With PBEsol+SOC, we obtain for cubic TiRu<sub>3</sub> (Pm-3m) a density of states within about 0.2 eV of the Fermi energy of 1.166 states/eV per atom, an average Fermi velocity of 4.258 10⁵ m/s, a modulus of elasticity (Hill average) of 305.8 GPa, an elastic tensor component C<sub>11</sub> of 380.9 GPa, an elastic tensor component C<sub>12</sub> of 220.9 GPa and an elastic tensor component C<sub>44</sub> of 149.6 GPa.

Calculations on orthorhombic Cs<sub>2</sub>Na<sub>2</sub>ZrSe<sub>4</sub> (C222) with SevenNet-0+D3(BJ) (machine-learned potential) yield a formation enthalpy of -1.24 eV atom⁻¹.

Calculations on orthorhombic PdSn (Pnma) with PBEsol (remark: doubtful) yield a RI at 193 nm of 1.207.

With PBEsol, we obtain for tetragonal TiMn<sub>2</sub>Fe<sub>5</sub> (I4/mmm) (-3% biaxial strain in the (001) plane) (remark: doubtful: it relaxed to a cell whose proportions differ from the given one's by over 8%) a net magnetic moment μ of 0.57 μ_B/atom.

Calculations on BaAl2ZrO6 (P21/c) (+2.4% biaxial strain in the (001) plane, other dimensions held) with PBEsol yield an average electron effective mass of 0.45 m0.

Calculations on USiS (P4/nmm) (+2.4% biaxial strain in the (001) plane) with r2SCAN yield a net magnetic moment μ of 0.75 μ_B/atom.

Calculations on hexagonal Zr<sub>3</sub>Zn<sub>4</sub>Si<sub>2</sub> (P-62m) with PBEsol yield a B<sub>0</sub> of 130 GPa.

With rev-vdW-DF2, we obtain for MnRuIr4 (P2/m) a density of states within about 0.2 eV of the Fermi energy of 0.944 states/eV per atom, a spin polarization around the Fermi energy of 7.37 % and a max. atomic spin moment m<sub>s</sub> of 1.819 Bohr magnetons.

Calculations on cubic ordered Hf<sub>0.5</sub>Zr<sub>0.5</sub>Fe<sub>2</sub> (F-43m) (-1% uniaxial strain along [001]) with r²SCAN+rVV10 yield a net magnetic moment μ of 1.20 μ_B/atom.

With r²SCAN50, we obtain for orthorhombic K<sub>2</sub>CdGe (Cmcm) (at 3 GPa) a calculated band-gap energy of 2.03 eV.

With HSE06, we obtain for tetragonal Na<sub>3</sub>AlF<sub>6</sub> (I4/mmm) a calculated band-gap energy of 7.37 eV.

Calculations on monoclinic CoPd<sub>5</sub> (C2/m) with EAM (force field) (remark: without LO-TO splitting) yield a highest optical phonon frequency at Γ of 228 1/cm.

Calculations on orthorhombic ordered Ba<sub>0.5</sub>Sr<sub>0.5</sub>Se<sub>0.75</sub>Te<sub>0.25</sub> (Pmmm) (+2% biaxial strain in the (001) plane) with LDA yield a calculated band-gap energy of 1.74 eV.

Calculations on defect chalcopyrite CdAl<sub>2</sub>Se<sub>4</sub> (I-4) with LDA yield a mean atomic volume of 24.5 A^3/atom. Measurements on it find a volume of 25.20 Å³/atom (diffraction).

Calculations on orthorhombic NbRh<sub>2</sub>Co (Ama2) with r2SCAN (remark: doubtful: the cells may be in different spin or electronic states, so their differences needn't come from the stated change) yield a mean atomic volume of 13.6 A^3/atom.

With GW (G₀W₀@r²SCAN), we obtain for baddeleyite (ZrO<sub>2</sub>) a calculated band-gap energy of 5.31 eV. In the lab, it shows a band gap of 5.83 eV (monoclinic, direct).

With PBEsol, we obtain for monoclinic SbInO<sub>3</sub> (Cm) (remark: doubtful: it relaxed to a cell whose proportions differ from the given one's by over 8%) a static dielectric constant κ of 9.9.

Calculations on pyrite-type SiN<sub>2</sub> (+1.2% biaxial strain in the (001) plane) with HSE06 yield a calculated band-gap energy of 6.73 eV.

Calculations on cubic Cr<sub>4</sub>CoRh (F-43m) with MS-B86bl yield a mean atomic volume of 11.6 A^3/atom.

Calculations on trigonal InMnVCl<sub>6</sub> (P312) with r2SCAN yield a net magnetic moment μ of 0.78 μ_B/atom.

Calculations on tetragonal ordered Hg<sub>0.25</sub>Zn<sub>0.75</sub>Te (I-42m) with PET-OMAD-S+D3(BJ) (machine-learned potential) (remark: without LO-TO splitting) yield a highest optical phonon frequency at Γ of 206 1/cm.

With vdW-DF2, we obtain for inverse Heusler Fe2CoSi (F-43m) (+3% biaxial strain in the (001) plane) a density of states within about 0.2 eV of the Fermi energy of 0.360 states/eV per atom, an average Fermi velocity of 4.365 10⁵ m/s, a spin polarization around the Fermi energy of 35.17 % and a max. atomic spin moment m<sub>s</sub> of 2.583 Bohr magnetons.

With r2SCAN, we obtain for tetragonal Pd<sub>4</sub>Ni<sub>3</sub>Ga (I4/mmm) a net magnetic moment μ of 0.37 μ_B/atom.

Calculations on trigonal BaRhSbO<sub>6</sub> (P-31c) with r2SCAN yield a formation enthalpy of -1.73 eV atom⁻¹.

Calculations on rhombohedral Ta<sub>7</sub>Ag<sub>6</sub> (R-3m) with PBEsol yield a density of states within about 0.4 eV of the Fermi energy of 0.822 states/eV per atom.

With MACE-MPA-0 (machine-learned potential), we obtain for MnO (R-3m) (-2.4% biaxial strain in the (0001) plane) (remark: doubtful) an E(ε) − E(0) of 13.48 meV per atom and a mean biaxial stress (tension positive) of -7.819 GPa.

With HSE06, we obtain for cubic LaAg<sub>3</sub>O<sub>4</sub> (Pm-3n) (on the lattice of LaCu3O4) a density of states within about 0.4 eV of the Fermi energy of 0.245 states/eV per atom.

With optPBE-vdW, we obtain for tetragonal Ni<sub>4</sub>Rh (I4/m) a formation enthalpy of 0.01 eV atom⁻¹.

With PET-MAD-S 1.6+D3(BJ) (machine-learned potential), we obtain for rhombohedral CsBrF<sub>6</sub> (R-3m) (+1.5% uniaxial strain along [0001]) a mean atomic volume of 18.1 A^3/atom. In the lab, unstrained CsBrF6 (R-3) shows a volume of 17.48 Å³/atom (diffraction).

Calculations on monoclinic C<sub>6</sub>H<sub>14</sub>Cl<sub>4</sub>CoN<sub>2</sub> (P2<sub>1</sub>/c) with r²SCAN+rVV10 yield a calculated band-gap energy of 2.19 eV.

Calculations on hexagonal SrAuAs (P-6m2) with PET-OMAD-S (machine-learned potential) yield a formation enthalpy of -0.89 eV atom⁻¹.

With PBEsol, we obtain for IrRh2Fe3Co2 (Fmmm) a mean atomic volume of 12.0 A^3/atom.